Computed values

| formula | symmetry | system | expt. | method | remark | result |
|---|---|---|---|---|---|---|
| Bi<sub>4</sub>O<sub>7</sub> | P-1 | neutral vacancy on the O sublattice | - | r2SCAN | - | change of the net moment by a vacancy 0.00 μB |
| ordered Ge<sub>0.125</sub>Si<sub>0.875</sub> | P-43m | (100) slab | - | r2SCAN | on (100), next to Si | energy of H2's fragments side by side in r2SCAN -2.04 eV |
| In<sub>6</sub>MoO<sub>12</sub> | R-3 | - | - | r2SCAN | - | net magnetic moment 0.00 μB/atom |
| Cs<sub>3</sub>BaCu<sub>4</sub>(SO<sub>4</sub>)<sub>8</sub> | P1 | - | - | r2SCAN+U | - | shear modulus 22 GPa; Young's modulus 55 GPa |
| CuHgInTe<sub>3</sub> | C222 | - | - | r2SCAN+rVV10 | - | volume 31.4 Å³/atom |
| La<sub>2</sub>N | R-3m | (10-17) slab | - | r2SCAN+rVV10 | - | surface energy 0.84 J/m2 |
| La2TiN3 | Immm | - | - | r2SCAN | - | largest atomic moment 0.21 μB; magnetisation 0.00 T; lead of parallel spins over the best other order -17 meV per magnetic atom |
| CdZn3Se4 | P-43m | - | CdZn3Se4 (alloy, F-43m): band gap = 2.46 eV (film, 15 K, photoluminescence) | HSE06 | - | theoretical least direct gap 2.15 eV |
| RbAc<sub>3</sub>Pt<sub>8</sub> | R3m | - | - | r2SCAN | - | formation energy -0.91 eV/atom |
| ilmenite-type CuVO<sub>3</sub> | R-3 | substitutional Zr on the vanadium site | - | the study of a defect (r2SCAN, against HSE06's band edges) | - | defect's formation energy in mid-gap, under the growth that favours it 1.58 eV |
| Cu<sub>2</sub>CdSiSe<sub>3</sub>S | Pmn2<sub>1</sub> | - | - | HSE06 | - | theoretical least direct gap 1.83 eV; theoretical band gap with spin-orbit coupling 1.80 eV |
| PbGeSe<sub>2</sub> | Pmc2<sub>1</sub> | - | - | optB86b-vdW | - | volume 27.3 Å³/atom |
| TiSn<sub>3</sub>O<sub>8</sub> | Immm | - | - | HSE06+D3 | - | volume 11.4 Å³/atom |
| Mn4As3 | C2/m | (20-1) surface | - | RPBE | - | adsorption energy of H by RPBE -0.07 eV; adsorption energy of Cl by RPBE -1.39 eV; adsorption energy of H less that of Cl by RPBE 1.32 eV |
| PtVO<sub>4</sub> | Cmmm | - | - | HSE06 | - | theoretical band gap 1.30 eV |
| scheelite-type silver perrhenate | - | - | bulk modulus = 31 GPa | r2SCAN+rVV10 | - | bulk modulus 56 GPa |
| Cr<sub>3</sub>AlC<sub>2</sub> | P6<sub>3</sub>/mmc | (20-21) slab | - | r2SCAN | - | surface energy 1.79 J/m2 |
| Hf<sub>4</sub>N<sub>5</sub> | I4/m | (001) slab | - | r2SCAN | on (001), next to Hf and N | barrier to splitting adsorbed H2 in r2SCAN 0.48 eV; barrier to splitting gaseous H2 in r2SCAN 0.36 eV; energy of H2's fragments side by side in r2SCAN -0.13 eV; transition-state energy for splitting H2 in r2SCAN 0.36 eV |
| RuPt<sub>3</sub> | P4/nmm | - | - | r2SCAN | - | bulk modulus 286 GPa |
| magnesium chromate (MgCrO<sub>4</sub>) | Cmcm | (011) slab | - | the study of adsorption in HSE06+D4 (starting from r2SCAN's structures) | - | adsorption energy of H by HSE06+D4 -1.03 eV |
| Y<sub>3</sub>SiN<sub>2</sub> | P6<sub>3</sub>/mmc | - | - | r2SCAN+rVV10 | - | bulk modulus 129 GPa |
| SrHfGeO<sub>5</sub> | C2/c | - | - | r2SCAN | - | volume 14.0 Å³/atom |
| SrSbO<sub>2</sub>Cl | Cmcm | - | - | r2SCAN+rVV10 | - | formation energy -2.38 eV/atom |
| ordered HgTe<sub>0.75</sub>S<sub>0.25</sub> | I-42m | - | - | HSE06 | - | theoretical band gap 0.00 eV |
| NaBaGaS<sub>3</sub> | Pnma | - | - | an estimate of Ce³⁺'s light (r2SCAN+U ΔSCF and a learned potential's force constants, scaled to measurement) | - | estimated energy of Ce³⁺'s 5d-4f emission 2.90 eV |
| cesium tellurate (Cs<sub>2</sub>TeO<sub>4</sub>) | Pnma | - | - | G0W0 from r2SCAN | - | theoretical band gap by G0W0 6.36 eV |
| Co<sub>2</sub>Ir<sub>3</sub> | R-3m | - | - | r2SCAN | - | density 17.63 g/cm³; energy above competing phases 39 meV/atom; cohesive energy 6.13 eV/atom; states at Fermi level 0.99 per eV per atom |
| NiPt<sub>15</sub>Se<sub>16</sub> | Fmmm | - | - | r2SCAN | - | shear modulus 25 GPa; Young's modulus 70 GPa |
| magnesium orthosilicate (Mg<sub>2</sub>SiO<sub>4</sub>) | Fd-3m | - | - | HSE06 | - | least vertical distance from the electrons' band to the next, near its edge, in HSE06, up to 5 eV 1.89 eV |
| MgAgAl | Amm2 | (011) slab | - | r2SCAN | - | surface energy 0.91 J/m2 |
| K<sub>2</sub>MgSiO<sub>4</sub> | Pca2<sub>1</sub> | - | - | r2SCAN | - | mean electron effective mass 0.46 m_e |
| SrPd<sub>2</sub>Al<sub>9</sub> | I4<sub>1</sub>/amd | (100) slab | - | r2SCAN | - | work function 3.57 eV |